First-principles data

crystal, symmetry, case, functional, remark, theoretical energy gap [eV], lab value
PtGa, P63/mmc, -, r²SCAN, -, 0.00, "PtGa (B20, P213): band gap = 0 eV (a metal, no gap)"
dihafnium sulfide, P63/mmc, -, GGA-PBEsol, -, 0.00, -
K2Dy4Cu4S9, C2/m, -, HSE, 4f levels left out, 1.78, -
Ba24Hf5MoO36, P-3, -, r²SCAN, -, 0.62, -
chalcopyrite Ga2AsP, -, -, HSE06+D3, -, 2.05, "Ga2AsP (alloy, F-43m): band gap = 2.0 eV (300 K)"
BeSiAsP, Cc, -, r²SCANh, -, 1.80, -
Ag2BeSiTe4, I-4, -, HSE06+D3, -, 1.81, -
CaTiGeO5, C2/c, -, G0W0 with spin-orbit coupling, -, 5.01, -
AgZn2InTe4, I-42m, -, an optimally tuned hybrid with spin-orbit coupling, -, 1.47, -
MgBe2P2, P-3m1, -, DD-r²SCANH, -, 1.56, -
KGdPdO3, C2/m, -, HSE, -, 2.38, -
Ba3Sc2O6, I4/mmm, -, HSE, -, 3.42, -
YCu5Si3, Cmcm, -, r²SCAN, -, 0.00, -
Co3Ni12Si32, Im-3m, non-spin-polarized, r²SCAN, -, 0.00, -
GaAlAsP, I212121, -, HSE, -, 2.16, -
Cs4Sc3InP8S28, C2, -, HSEsol, -, 3.20, -
Nb2W5Mo5, C2/m, -, r²SCAN, -, 0.00, -
BiGaO3, R3c, -, G0W0 with spin-orbit coupling, -, 4.02, -
Sm2As4O9, P-1, -, HSE, 4f levels left out, 4.45, -
BiGaS3, Ama2, -, G0W0 with spin-orbit coupling, -, 2.26, -
anti-K2NiF4-type Ca4Sb2O, -, start: r²SCAN, GW (G0W0 from r²SCAN), -, 2.13, -
Bi31FeO32Se16, P4mm, -, HSE, -, 1.01, -
Ba3Pd2As3, Cmcm, -, HSE, -, 0.00, -
CsCu3O2, P-3m1, -, HSE, -, 2.89, -